Computed values

BiNa₂H (space group No. 107) by LDA => CBM effective mass 0.07 m0
AlGa₅P₄As₂ (space group No. 156) by PET-MAD-S 1.6 (machine-learned potential) => cell volume per atom 21.3 A^3/atom
Ta2Cu (space group Fmmm) by r2SCAN => N(E) within ~0.2 eV of EF 0.706 states/eV per atom, mean Fermi speed 4.701 10⁵ m/s
CdAlGaSe3Te (space group P1), +1.5% biaxial strain in the (100) plane by r2SCAN+SOC => theoretical Eg 1.96 eV
ZnSr₂O₂Br₂ (space group No. 12), under biaxial strain of +1% in the (100) plane, other dimensions fixed by B3LYP+SOC => theoretical Eg 5.38 eV
CuAu-ordered CuAlSe2 (space group P-4m2), -0.8% uniaxial strain along [110] by HSE06+D3 => theoretical Eg^dir 2.141 eV, strain energy 0.203 meV per atom, longitudinal stress in uniaxial tension (+) or compression (−) -0.343 GPa [experiment: unstrained CuAlSe2 (chalcopyrite, I-42d): band gap 2.65 eV (110 K, direct)]
K2Cu2SSe (space group Amm2) by HSE06 => theoretical Eg 2.59 eV
Pb2Ge3C (space group Cm), at 6 GPa by r2SCAN => lattice constant a 13.09 Å, unit-cell parameter b 3.939 Å, unit-cell edge length c 5.682 Å, theoretical density 8.052 g/cc, mean NN distance 2.216 Å, shortest center-to-vertex distance in the Ge coordination polyhedron 1.936 Å
ordered In₀.₂₅Ga₀.₅Al₀.₂₅As (space group No. 121) by sX-LDA => theoretical Eg^dir 1.286 eV
MnPb₂TeO₆ (space group No. 225) by PBEsol (remark: not the ground state) => wavenumber of the lowest-lying optical phonon at the Brillouin zone centre (negative if imaginary) -139.9 cm⁻¹
In₃Cu₃AuAg₂Y₃ (space group No. 44) by PET-MAD-S 1.6 (machine-learned potential) => vt (polycrystal) 1.664 km/s, elastic Debye temperature θD 206.5 K
Mg3GeO (space group Pm-3m) by rev-vdW-DF2 (remark: without LO-TO splitting) => maximum zone-center phonon frequency (no LO-TO splitting) 424 cm⁻¹
Sn₃Ge₄C (space group No. 156), at p = 6 GPa by HISS => theoretical Eg 0.00 eV
GaAlBaSe₄ (space group No. 40), +3% uniaxial strain parallel to [001] by r2SCAN => static dielectric constant κ 8.7
PbBeSb₂ (space group No. 122) by PBEsol => wavenumber of the lowest-lying optical phonon at the Brillouin zone centre (negative if imaginary) 40.10 cm⁻¹
Ga₂ZnGeO₆ (space group No. 164) by rVV10 (remark: without LO-TO splitting) => maximum zone-center phonon frequency (no LO-TO splitting) 733 cm⁻¹
AgNCO (space group No. 63), -2% (100) biaxial strain by HSE06+D3 (remark: doubtful: it relaxed to a cell whose proportions differ from the given one's by over 8%) => theoretical Eg 3.63 eV [experiment: unstrained AgNCO (Cmcm): optical gap 4.0 eV (optical)]
AuAgNa₂Se₂ (space group No. 187) by r2SCAN+SOC => ΔHf -0.66 eV atom⁻¹
tricalcium dinitride (Ca₃N₂) (space group No. 194) by HSE06 => theoretical Eg^dir 2.324 eV [experiment: Ca3N2 (α, anti-bixbyite, Ia-3): band gap 1.55 eV]
LuScB2O6 (space group R-3), -1% uniaxial strain along [0001] by PET-OMat-S (machine-learned potential) => wavenumber of the lowest-lying optical phonon at the Brillouin zone centre (negative if imaginary) 137.9 cm⁻¹
In₃Zr₄ (space group No. 191) by r2SCAN => theoretical Eg 0.00 eV
ordered Mg₀.₅Hg₀.₅Te (space group No. 115), -0.5% (001) biaxial strain by HSE06 => lattice constant a 4.601 Å, unit-cell edge length c 6.503 Å, theoretical density 5.792 g/cc, mean NN distance 2.806 Å, shortest center-to-vertex distance in the Te coordination polyhedron 2.795 Å, maximum first-shell Te–neighbour separation r_max 2.839 Å
AlZn₂CaSi (space group No. 119) by r2SCAN+SOC => N(E) within ~0.2 eV of EF 0.174 states/eV per atom
PtNb₃N (space group No. 47) by MACE-MPA-0 (machine-learned potential) => ΔHf -0.69 eV atom⁻¹
FeGe2 (space group I4/mcm), at 3 GPa by PBEsol => N(E) within ~0.2 eV of EF 0.493 states/eV per atom, spin polarization near the Fermi level -28.68 %, maximum atom-resolved spin moment 1.133 μB [experiment: FeGe2 (I4/mcm) at ambient pressure: ordered moment 1.2 μB (for Fe)]
ordered ZnGa₁.₅Al₀.₅O₄ (space group No. 166) by HSE06 => theoretical Eg 4.73 eV
PtIr₃Si₄ (space group No. 123) by rVV10 => theoretical Eg 0.00 eV
TaLaBa₂O₆ (space group No. 12), -2% (001) biaxial strain by r2SCAN+D3(BJ) => cell volume per atom 15.7 A^3/atom
dilead trioxide (Pb₂O₃) (space group No. 14), at p = 4 GPa by r2SCAN50 => theoretical Eg 4.47 eV
Sc₂PBi (space group No. 194), +1.5% (11-20) biaxial strain by r2SCAN (remark: without LO-TO splitting) => maximum zone-center phonon frequency (no LO-TO splitting) 303 cm⁻¹
barium hexafluoroiridate(IV) (BaIrF₆) (space group No. 166), -0.75% (11-20) biaxial strain by r2SCAN => cell volume per atom 14.6 A^3/atom [experiment: unstrained BaIrF6 (R-3): volume 14.38 Å³/atom (293 K, diffraction)]
Ti5Ir (space group P4/mmm) by HISS+SOC => N(E) within ~0.2 eV of EF 0.685 states/eV per atom